Q: What does PBEsol give for VZn₃ (Pm3̄m)?
A: The ρ(300 K) is 11.2 uOhm cm.

Experimentally, unstrained Si2N2O (Cmc21) has a volume of 11.76 Å³/atom (diffraction).
Task: estimate the PBEsol result for Si2N2O (Cmc21) (+1.6% biaxial strain in the (100) plane).
Answer: average volume per atom 12.3 A^3/atom

Q: What does r²SCAN+rVV10 give for Sn₂PbGeSe₂Te₂ (Pm)?
A: The lowest optical phonon frequency at Γ (imaginary shown as negative) is 23.95 cm^-1.

Q: What does GFN1-xTB (tight binding) give for W₄S₃Se₅ (P3m1) (remark: doubtful: it relaxed to a cell whose proportions differ from the given one's by over 8%; without LO-TO splitting)?
A: The highest-frequency Γ mode without LO–TO splitting is 417 cm^-1.